Calculated properties

| crystal | space group | system | functional | calculated smallest direct gap [eV] | measured |
|---|---|---|---|---|---|
| xenotime YPO4 | I41/amd | - | SCAN | 6.783 | optical gap = 8.55 eV (powder, 7 K, exciton peak in VUV luminescence excitation spectrum) |
| hexagonal AlO₃Y | P6₃/mmc, No. 194 | +4.5% (112̄0) biaxial strain | DFT-PBEsol | 3.446 | - |